Calculated properties

Crystal, Space group, Case, Method, Remark, E_vac − E_VBM [eV], experiment
GeSi2, P21/m, "(100) surface, 11.0 Å film, hydrogen-capped", TASK, -, 5.0, -
ordered Ge0.2Si0.8(001) surface, I41/amd, 13.7 Å thick hydrogen-passivated film, LAK, -, 5.1, -
Au2SrSiSe4(010) surface, I222, 7.7 Å thick film, r²SCAN, -, 5.7, -
SrSbS2I, P21/m, "(110) surface, 12.6 Å film", PBEsol, -, 5.9, -
orthorhombic SnSe, Pnma, "free-standing 2D crystal, 1 ML", HSE06, -, 4.7, "SnSe (orthorhombic (GeS-type, Pnma)): ionisation energy = 4.92 eV ((100) face, XPS secondary cut-off)"
Ge3SeTe2(11-20) surface, P3m1, 4.1 Å thick film, PBEsol, -, 4.5, -
Mg4ZnSe5, I-4m2, "(100) surface, 4.1 Å film", BLYP, -, 6.0, -
Al2InSb3(010) surface, Cc, 20.0 Å thick film, HISS+SOC, -, 5.1, -
ZrP2O6F2, P-3m1, "free-standing 2D crystal, 2-layer", r²SCAN+D3(BJ), -, 8.3, -
Ruddlesden-Popper Sr2TiO4, I4/mmm, "(001) surface, 18.8 Å film", PBEsol, -, 4.1, -
HgSnS2(001) surface, P-1, 9.2 Å thick film, LDA, -, 6.3, -
Ba2TeH2, I4/mmm, "(101) surface, 12.4 Å film", LDA, -, 3.0, -
K2NaSbO4, I-4, "(100) surface, 6.1 Å film", PBEsol, -, 5.8, -
Bi2SrLi4(11-20) surface, R-3m, 9.5 Å thick film, HSE12+SOC, -, 3.6, -
ordered Cd0.75Zn0.25S(11-20) surface, R3m, 8.1 Å thick film, PBEsol, -, 6.0, -
Ba2GeO2Te2(110) surface, P21/m, 9.3 Å thick film, mTASK, -, 2.8, -
Zn3CdSe3Te(11-20) surface, P3m1, 6.2 Å thick film, HISS, -, 6.4, -
RhInBr6, C2, "free-standing 2D crystal, 1 ML", TASK, -, 6.9, -
rock-salt SrPo(001) surface, -, 10.1 Å thick film, rev-vdW-DF2, -, 4.6, -
In2CuAgSe4(100) surface, I-42m, 5.9 Å thick film, HSEsol, -, 6.1, -
AlGa3Sc2N6(100) surface, C2/m, 13.6 Å thick film, r²SCAN, -, 4.3, -
NiRb2H4, -, "(100)-oriented film, ≈9-Å-thick layer with the outermost H substituted by F, indices in the ordered crystal's lattice basis", HSE12, -, 5.8, -
ZnBa2NAs(010) surface, P21/m, 6.2 Å thick film, r²SCAN, -, 3.0, -
Zn5SeTe4, I-4m2, "(100) surface, 6.4 Å film", HISS, -, 6.0, -
corundum-type V2O3(10-11) surface, -, 4.0 Å thick film, HISS, doubtful, 6.2, -
Cs2TeO2F4(010) surface, C2/m, 6.3 Å thick film, r²SCAN+D4, -, 5.9, -
CuSrAs(11-20) surface, P63/mmc, 6.3 Å thick film, HSE06, doubtful: this k-mesh is coarse for a metal, 4.1, -
PdSeS, P3m1, "free-standing 2D crystal, 1 ML", r²SCAN+D3(BJ), doubtful, 5.7, -
CuBa2LiP2(11-20) surface, P-6m2, 8.6 Å thick film, PBEsol, -, 2.9, -
AuFrSe(100) surface, Cmcm, 14.6 Å thick film, r²SCAN, -, 4.1, -
Ga4InAsSb4(010) surface, Cm, 4.3 Å thick film, HSE06, -, 5.3, -
AuPS2, -, "neutral vacant P site (Va_P) in a sheet, 32-atom supercell", r²SCAN, doubtful, 5.7, -